DFT results

Q: What does HISS give for RbKTl2Ag4Te4 (C2/m)?
A: The calculated band gap is 1.4 eV.

Experiment gives BiTaO4 (P-1) a band gap of 2.77 eV (powder, UV-visible diffuse reflectance).
Task: estimate the DD-PBE0 result for β-bismuth tantalate.
Answer: calculated band gap 4.3 eV

Q: What does vdW-DF2 give for tetragonal RhCo3Al4 (P4/mmm, #123)?
A: The calculated band gap is 0.0 eV.

Task: estimate the HSE06+D3 result for monoclinic RbTaSCl4 (C2, #5).
Answer: calculated band gap 3.8 eV